Q: What does DFT-PBE give for Cs2PbSnI6 (P4/mmm)?
A: The volume is 51.4 Å³ per atom.

Task: estimate the DFT-r2SCAN result for HCrO2 (I4/m).
Answer: volume 9.9 Å³ per atom
In the lab, HCrO2 (Pmn21) shows a volume of 7.82 Å³/atom (diffraction).

Q: What does PBE+U give for BaGdFe4O7 (P21)?
A: The volume is 14.9 Å³ per atom.

Task: estimate the SevenNet-l3i5 (machine-learned potential) result for pyrochlore iridate Nd₂Ir₂O₇ (+1.5% biaxial strain in the (001) plane).
Answer: volume 13.2 Å³ per atom

Q: What does DFT-PBE give for YSc₂InN₄ (I4/mmm) (-1.5% uniaxial strain along [110])?
A: The volume is 12.7 Å³ per atom.

Task: estimate the r²SCAN+rVV10 result for In₂Ga₂P₃Sb (P3m1).
Answer: volume 24.8 Å³ per atom

Task: estimate the PET-OMAD-S (machine-learned potential) result for Sc₂InAl₃N₆ (Amm2) (-1% biaxial strain in the (001) plane).
Answer: volume 10.0 Å³ per atom

Task: estimate the PET-OMat-S (machine-learned potential) result for Ag₃Al₅ (Amm2) (+1.5% uniaxial strain along [001]).
Answer: volume 16.9 Å³ per atom

Q: What does PET-OMat-S (machine-learned potential) give for magnesium monoxide (P4₂/mnm)?
A: The volume is 12.8 Å³ per atom.
As measured, MgO (Fm-3m) has a volume of 9.35 Å³/atom (300 K, diffraction).

Q: What does DFT-PBEsol give for SnHfSiO6 (P2)?
A: The volume is 19.9 Å³ per atom.

Q: What does SevenNet-0 (machine-learned potential) give for WTaIrPt (Pmm2) (at 8 GPa)?
A: The volume is 15.5 Å³ per atom.

Q: What does PET-OMAD-S+D3(BJ) (machine-learned potential) give for Al₄TeSeS₂ (P3m1)?
A: The volume is 23.0 Å³ per atom.

Task: estimate the DFT-PBEsol result for TaNbO5 (P21/m).
Answer: volume 13.8 Å³ per atom

Task: estimate the EAM (force field) result for Ag2Cu2Al (R3m) (+1.2% uniaxial strain along [0001]).
Answer: volume 15.2 Å³ per atom

Q: What does DFT-r2SCAN give for PbMg₂SeTe₂ (Imm2)?
A: The volume is 35.4 Å³ per atom.

Q: What does SevenNet-0 (machine-learned potential) give for Na₂AgI₃ (P3̄m1) (-0.8% biaxial strain in the (0001) plane)?
A: The volume is 32.5 Å³ per atom.

Task: estimate the PBE+D3(BJ) result for MgZn₃Te₄ (Pmm2).
Answer: volume 30.3 Å³ per atom

Q: What does DFT-PBE give for B5N2P3 (Imm2) (+2% biaxial strain in the (010) plane)?
A: The volume is 9.6 Å³ per atom.

Q: What does DFT-r2SCAN give for Cu₂GaAlO₄ (P3̄m1)?
A: The volume is 10.5 Å³ per atom.

Q: What does rSCAN give for AgScF₄ (R3̄m)?
A: The volume is 12.9 Å³ per atom.

Task: estimate the PBE+D3(BJ) result for Ga₄SeS₃ (P3m1).
Answer: volume 22.2 Å³ per atom

Task: estimate the DFT-PBEsol result for Pb₂HfZrO₆ (P4/mmm).
Answer: volume 14.0 Å³ per atom

Task: estimate the DFT-PBEsol result for SnSi₂CGe₂ (I4̄m2) (-0.8% biaxial strain in the (001) plane).
Answer: volume 18.8 Å³ per atom

Task: estimate the DFT-PBEsol result for MgCdGeSiO6 (R3) (-3% biaxial strain in the (0001) plane).
Answer: volume 9.7 Å³ per atom

Task: estimate the DFT-PBEsol result for bcc elemental silicon.
Answer: volume 14.3 Å³ per atom
When Si (Fd-3m) is measured, the volume is 20.02 Å³/atom (diffraction).

Q: What does revTPSS give for CoMo (Pm3̄m)?
A: The volume is 13.2 Å³ per atom.

Task: estimate the DFT-r2SCAN result for Ti3VSi2Ge2 (Pmmm).
Answer: volume 14.8 Å³ per atom

Task: estimate the MACE-MPA-0 (machine-learned potential) result for indium(II) sulfide (Fm3̄m).
Answer: volume 22.6 Å³ per atom
In experiments on InS (Pnnm), the volume is 23.29 Å³/atom (diffraction).

Q: What does PET-OMat-S (machine-learned potential) give for AuCrS₂ (R3̄m)?
A: The volume is 19.4 Å³ per atom.
Experimentally, AuCrS2 (R3m) has a volume of 18.78 Å³/atom (diffraction).

Task: estimate the DFT-PBEsol result for PtZnOSe (R3m).
Answer: volume 14.8 Å³ per atom

Task: estimate the Tersoff (force field) result for α-quartz silicon(IV) oxide (+1.2% biaxial strain in the (0001) plane).
Answer: volume 13.9 Å³ per atom
Measurements on unstrained SiO2 (P3221) find a volume of 12.56 Å³/atom (298 K, diffraction).

Task: estimate the DFT-PBE result for Mg₅ZnO₆ (P2/m) (-2.4% uniaxial strain along [001]).
Answer: volume 9.5 Å³ per atom